Calculated properties

Calculations on ScHfNi2Pb2 in P-4m2, tetragonal with r2SCAN yield an average volume per atom of 19.8 Å³ per atom. With r²SCAN+rVV10, we obtain for LaPt3S4 in C2/m, monoclinic an average volume per atom of 19.0 Å³ per atom. With r²SCAN+rVV10, we obtain for TiPdPb in F-43m, cubic an average volume per atom of 20.3 Å³ per atom. Calculations on orthorhombic NaNH2 with r2SCAN yield an average volume per atom of 11.2 Å³ per atom. When it is measured, the volume is 11.79 Å³/atom (diffraction).